First-principles data

Hf<sub>8</sub>C<sub>5</sub> (space group #166), (0001) in-plane biaxial strain of +1% by PBEsol -> D(E) averaged from about 0.4 eV below to about 0.4 eV above E<sub>F</sub> 0.406 states/eV per atom, total energy per atom referenced to zero strain 3.469 meV/atom, ⟨σ<sub>∥</sub>⟩ (tension positive) 3.993 GPa
RuNiSi2 (space group P21), -0.8% uniaxial strain along [001] by MACE-MPA-0+D3(BJ) (machine-learned potential) -> volume per atom 11.7 Å³/atom
CdHgZnS<sub>3</sub> (space group #156) by Stillinger-Weber (force field) -> stiffness matrix element C44 27.25 GPa, polycrystalline Poisson's ratio ν (Hill average) 0.314, longitudinal wave speed c<sub>L</sub> in a polycrystal 4.605 km/s, aggregate shear-wave velocity V<sub>S</sub> 2.399 km/s, Θ<sub>D</sub> (elastic) 280.6 K
Ti<sub>4</sub>S<sub>5</sub>Se<sub>3</sub> (space group #156), P3m1 atomic arrangement with 10% mixed pairs by rev-vdW-DF2 (remark: doubtful: it includes the strain energy of another functional's geometry) -> relative energy taking the P3m1 atomic ordering with 25% unlike-species pairs as zero -0.017 meV/atom
Cr<sub>3</sub>Co<sub>3</sub>Ir<sub>2</sub> (space group #187) by SevenNet-l3i5 (machine-learned potential) (remark: without LO-TO splitting) -> top zone-centre optical mode 274 cm^-1
Fe<sub>2</sub>PtNi<sub>5</sub> (space group #123) by LDA -> magnetization M 1.15 μ_B/atom
Cs<sub>2</sub>ScAgCl<sub>6</sub> (space group #123), P4/mmm atomic arrangement with 33% mixed pairs by CHGNet 0.3.0+D3(BJ) (machine-learned potential) -> volume per atom 29.3 Å³/atom
YScN<sub>2</sub> (space group #123) by PET-MAD-S 1.6 (machine-learned potential) (remark: without LO-TO splitting) -> top zone-centre optical mode 515 cm^-1
LuRuB (space group #189) by PET-MAD-S 1.6 (machine-learned potential) -> stiffness matrix element C11 181.3 GPa, stiffness matrix element C12 184.1 GPa, stiffness matrix element C13 95.69 GPa, stiffness matrix element C33 283.8 GPa, stiffness matrix element C44 103.3 GPa
InGaNAs (space group #156) by PET-OMat-S (machine-learned potential) -> ΔE<sub>f</sub> 0.18 eV/atom
HfPtVTe6 (space group P3m1) by optB88-vdW -> D(E) averaged from about 0.2 eV below to about 0.2 eV above E<sub>F</sub> 0.499 states/eV per atom, near-E<sub>F</sub> spin polarization 52.33 %, highest spin moment of any atom 1.859 μB
SiGe (space group #187), +2% strain applied along the [11-20] axis by Tersoff (force field) (remark: without LO-TO splitting) -> top zone-centre optical mode 499 cm^-1; vs experimental value: Si0.5Ge0.5 (diamond-type random alloy, Fd-3m): highest zone-centre phonon 490 cm⁻¹ (film, 300 K, Raman scattering)
ZrGeH<sub>2</sub> (space group #25) by PET-OMat-S (machine-learned potential) (remark: doubtful: it relaxed to a cell whose proportions differ from the given one's by over 8%) -> volume per atom 12.2 Å³/atom
Pb<sub>2</sub>SnTiO<sub>6</sub> (space group #25) by PBE -> CBM effective mass 0.59 mₑ
BiSbS<sub>3</sub> (space group #71) by PET-OMAD-S (machine-learned potential) -> volume per atom 23.8 Å³/atom
Fe<sub>3</sub>PtNi<sub>4</sub> (space group #166) by EAM (force field) -> bulk modulus 172 GPa
CdVO<sub>2</sub>S (space group #123) by PBE -> D(E) averaged from about 0.2 eV below to about 0.2 eV above E<sub>F</sub> 0.293 states/eV per atom, near-E<sub>F</sub> spin polarization 70.88 %, highest spin moment of any atom 0.893 μB
NbMoSe3Te, sheet by optB88-vdW (remark: doubtful: it includes the strain energy of another functional's geometry) -> ΔE<sub>f</sub> -0.52 eV/atom
CoPt3SiGe3 (space group Pm) by PBEsol -> volume per atom 14.9 Å³/atom
rhombohedral Sb (space group R-3m) by PET-MAD-S 1.6 (machine-learned potential) -> Hill shear modulus 21.65 GPa, VRH Young's modulus 53.58 GPa, total energy with respect to the Pm-3m structure -63.57 meV/atom, polycrystalline Poisson's ratio ν (Hill average) 0.237, longitudinal wave speed c<sub>L</sub> in a polycrystal 3.138 km/s, aggregate shear-wave velocity V<sub>S</sub> 1.842 km/s; vs experimental value: shear modulus 20.7 GPa (A7), Young's modulus 77.9 GPa (298 K), Poisson's ratio 0.33 (293 K), longitudinal speed of sound 3.4 km/s (solid, probably near melting point), transverse speed of sound 1800 m/s (295 K)
alpha-sodium hydroxide by PBE -> CBM effective mass 0.49 mₑ
TaNbV<sub>2</sub>O<sub>10</sub> (space group #75) by PBEsol -> bulk modulus 63 GPa
Cd<sub>2</sub>Mn<sub>2</sub>O<sub>7</sub> (space group #227) by PBEsol -> density 6.351 g/cm3, average nearest-neighbor distance 1.922 Å, lattice parameter a 9.776 Å, average distance from the Mn site to its 6 nearest neighbors 1.849 Å
HfTaAlC (space group #164) by PET-OMat-S (machine-learned potential) -> volume per atom 15.6 Å³/atom